Calculated properties

* intermetallic BaRhIrSn2 (space group P4/nmm): PBEsol+DMFT largest lasting moment of a d shell in the paramagnet 0.120 μB, largest instantaneous moment of a d shell 1.117 μB, mass enhancement of the quasiparticles 1.071
* strontium tantalum oxide SrTaO3 (space group I4/mcm): r2SCAN-L density of states within about 0.2 eV of the Fermi level 0.244 states/eV per atom
* B-Ta2O5: DFT (r2SCAN) lattice constant a 12.85 Å, lattice constant b 4.873 Å, lattice constant c 5.542 Å, density 8.714 g/cm³, mean distance to the nearest neighbour 1.896 Å, β of the conventional cell 103.8 °; vs lab value: a = 12.785, b = 4.854, c = 5.528 Å (X-ray powder diffraction, on the paper's own axes); Ta2O5 (phase not stated): density 8.2 g/cm³ (printed as specific gravity)
* yttrium chromium aluminum oxide YCr2AlO6 (space group R3): DFT (r2SCAN) calculated band gap 2.34 eV